DFT results

crystal, space group, expt., theory, result
Bi1 Y1 Zr1, "I4/mmm, tetragonal", -, PET-OMAD-S (machine-learned potential), elastic modulus C44 37.48 GPa; νH 0.305; longitudinal wave speed cL in a polycrystal 3.763 km/s; isotropic aggregate VS 1.994 km/s; θD^el 225.1 K
Cr3 Mn1 Ta2, "R-3m, rhombohedral", -, MACE-MPA-0 (machine-learned potential), elastic modulus C44 62.62 GPa; νH 0.362; longitudinal wave speed cL in a polycrystal 5.343 km/s; isotropic aggregate VS 2.486 km/s; θD^el 348.7 K
Ag1 Br1 Ca1 Se1, "R-3m, rhombohedral", -, SevenNet-0+D3(BJ) (machine-learned potential), elastic modulus C44 14.14 GPa; νH 0.314
C3 Hf2 Nb1, "P-3m1, trigonal", -, MACE-MPA-0 (machine-learned potential), elastic modulus C44 207.4 GPa; νH 0.229; longitudinal wave speed cL in a polycrystal 7.085 km/s; isotropic aggregate VS 4.201 km/s; θD^el 602.6 K
Au1 H2 Li1, "R-3m, rhombohedral", -, PET-MAD-S 1.6 (machine-learned potential), elastic modulus C44 14.07 GPa; νH 0.296; longitudinal wave speed cL in a polycrystal 2.739 km/s; isotropic aggregate VS 1.475 km/s; θD^el 223.0 K
Bi1 H1 Mg1 Ra1, "P3m1, trigonal", -, PET-MAD-S 1.6 (machine-learned potential), elastic modulus C44 15.47 GPa; νH 0.313; longitudinal wave speed cL in a polycrystal 2.895 km/s; isotropic aggregate VS 1.511 km/s; θD^el 163.1 K
Cd2HgZnTe4, R3m, -, PET-MAD-S 1.6 (machine-learned potential), elastic modulus C44 11.55 GPa; νH 0.344; longitudinal wave speed cL in a polycrystal 3.077 km/s; isotropic aggregate VS 1.499 km/s; θD^el 155.4 K
Ag2 Ca1 Cl6 Ge1, "R3, rhombohedral", -, MACE-MPA-0 (machine-learned potential), elastic modulus C44 7.68 GPa; νH 0.397; longitudinal wave speed cL in a polycrystal 3.644 km/s; isotropic aggregate VS 1.509 km/s; θD^el 171.4 K
Al1 As3 Ga1 In1, "P63mc, hexagonal", -, PET-OMat-S (machine-learned potential), elastic modulus C44 27.56 GPa; νH 0.263; HV (empirical estimate) 4.856 GPa; longitudinal wave speed cL in a polycrystal 4.605 km/s; isotropic aggregate VS 2.611 km/s; θD^el 293.3 K
Y4NS3, I4/mmm, -, PET-MAD-S 1.6 (machine-learned potential), elastic modulus C44 37.25 GPa; νH 0.256; longitudinal wave speed cL in a polycrystal 5.895 km/s; isotropic aggregate VS 3.375 km/s; θD^el 413.4 K
CoCu8, I4/mmm, -, PET-OMat-S (machine-learned potential), elastic modulus C44 82.36 GPa; νH 0.339; longitudinal wave speed cL in a polycrystal 4.927 km/s; isotropic aggregate VS 2.430 km/s; θD^el 357.9 K
MgCd2Zn3O6, P3m1, -, PET-MAD-S 1.6 (machine-learned potential), elastic modulus C44 22.58 GPa; νH 0.388; longitudinal wave speed cL in a polycrystal 5.348 km/s; isotropic aggregate VS 2.286 km/s; θD^el 325.8 K
Au2 Y1 Zn3, "P6/mmm, hexagonal", -, SevenNet-l3i5 (machine-learned potential), elastic modulus C44 22.28 GPa; νH 0.378; longitudinal wave speed cL in a polycrystal 3.646 km/s; isotropic aggregate VS 1.617 km/s; θD^el 204.6 K
Cu3 K2 P2 Rb1, "R-3m, rhombohedral", -, MACE-MPA-0 (machine-learned potential), elastic modulus C44 14.59 GPa; highest phonon frequency at q = 0 for the cell used in the calculation 352.9 cm-1; νH 0.289; longitudinal wave speed cL in a polycrystal 3.165 km/s; isotropic aggregate VS 1.724 km/s; θD^el 196.6 K
Ag1 Cu1 Pd1 Sn1, "I-4m2, tetragonal", -, MACE-MPA-0 (machine-learned potential), elastic modulus C44 36.88 GPa; νH 0.377; longitudinal wave speed cL in a polycrystal 3.692 km/s; isotropic aggregate VS 1.640 km/s; θD^el 216.0 K
Cu2 Ga1 Mn1, "Fm-3m, cubic", -, HSE06 hybrid DFT, elastic modulus C44 86.48 GPa; max. atomic spin moment ms 4.317 μB; νH 0.342
Hf1 Ti2 Zn3, "P4/mmm, tetragonal", -, PET-OMat-S (machine-learned potential), elastic modulus C44 87.37 GPa; νH 0.311
BaSrPdAg, F-43m, -, DFT (PBEsol), elastic modulus C44 14.30 GPa; ħω_p (directional average) 4.201 eV; direction-averaged resistivity scaling figure of merit (ρ0λ) 17.00 10⁻¹⁶ Ω m²; νH 0.320; longitudinal wave speed cL in a polycrystal 2.954 km/s; isotropic aggregate VS 1.521 km/s
Hg3Zn3S5Se, P3m1, -, PET-OMAD-S (machine-learned potential), elastic modulus C44 19.49 GPa; νH 0.347; longitudinal wave speed cL in a polycrystal 3.818 km/s; isotropic aggregate VS 1.849 km/s; θD^el 218.7 K
CaLiZrIn, F-43m, -, HSE12s+SOC, elastic modulus C44 44.22 GPa; νH 0.236; longitudinal wave speed cL in a polycrystal 4.689 km/s; isotropic aggregate VS 2.757 km/s; θD^el 315.2 K
Rb2SrMgSb2, P-4m2, -, PET-OMAD-S (machine-learned potential), elastic modulus C44 8.00 GPa; νH 0.275; longitudinal wave speed cL in a polycrystal 2.915 km/s; isotropic aggregate VS 1.623 km/s; θD^el 159.6 K
F4 Tl2 Zn1, "I4/mmm, tetragonal", -, DFT (PBEsol), elastic modulus C44 -1.17 GPa
TiVN, P4/nmm, -, PET-OMat-S (machine-learned potential), elastic modulus C44 111.7 GPa; νH 0.274; longitudinal wave speed cL in a polycrystal 8.045 km/s; isotropic aggregate VS 4.486 km/s; θD^el 665.3 K
ordered Mg0.4Zn0.6Se0.2Te0.8, "R3m, rhombohedral", -, PET-OMAD-S+D3(BJ) (machine-learned potential), elastic modulus C44 12.37 GPa; νH 0.355; longitudinal wave speed cL in a polycrystal 3.737 km/s; isotropic aggregate VS 1.771 km/s; θD^el 196.3 K
Ge1 N1 Ti2, "R-3m, rhombohedral", -, SevenNet-0 (machine-learned potential), elastic modulus C44 46.04 GPa; νH 0.359; longitudinal wave speed cL in a polycrystal 6.241 km/s; isotropic aggregate VS 2.925 km/s; θD^el 415.5 K
NiGaAl, F-43m, -, HSE06 hybrid DFT, elastic modulus C44 49.86 GPa; νH 0.323; longitudinal wave speed cL in a polycrystal 5.657 km/s; isotropic aggregate VS 2.894 km/s; θD^el 392.3 K
SrPtO3, P6322, -, SevenNet-0 (machine-learned potential), elastic modulus C44 32.28 GPa; highest phonon frequency at q = 0 for the cell used in the calculation 582.0 cm-1; νH 0.345; longitudinal wave speed cL in a polycrystal 4.257 km/s; isotropic aggregate VS 2.069 km/s; θD^el 274.5 K
CsCl-type YZn, -, "C44 = 47.3 GPa (single crystal, single-crystal measurement), Debye temperature = 306.8 K (single crystal, from elastic constants, single-crystal elastic constants)", DFT (PBEsol), elastic modulus C44 46.75 GPa; νH 0.277; longitudinal wave speed cL in a polycrystal 4.360 km/s; isotropic aggregate VS 2.420 km/s; θD^el 287.3 K
N1 Ti1 W1, "P31m, trigonal", -, MACE-MPA-0 (machine-learned potential), elastic modulus C44 83.13 GPa; νH 0.324; longitudinal wave speed cL in a polycrystal 5.491 km/s; isotropic aggregate VS 2.803 km/s; θD^el 406.2 K
As4 Ca3 Cd2 Cu2, "P-3m1, trigonal", -, PET-OMAD-S (machine-learned potential), elastic modulus C44 33.66 GPa; νH 0.243; longitudinal wave speed cL in a polycrystal 4.444 km/s; isotropic aggregate VS 2.589 km/s; θD^el 309.7 K
AgMg2InO4, I-42m, -, SevenNet-0+D3(BJ) (machine-learned potential), elastic modulus C44 30.29 GPa; νH 0.395; longitudinal wave speed cL in a polycrystal 5.192 km/s; isotropic aggregate VS 2.161 km/s; θD^el 301.6 K
ordered Cd0.125Hg0.5Zn0.375Te, "R3m, rhombohedral", -, Stillinger-Weber (force field), elastic modulus C44 14.22 GPa; νH 0.336; longitudinal wave speed cL in a polycrystal 3.162 km/s; isotropic aggregate VS 1.571 km/s; θD^el 166.0 K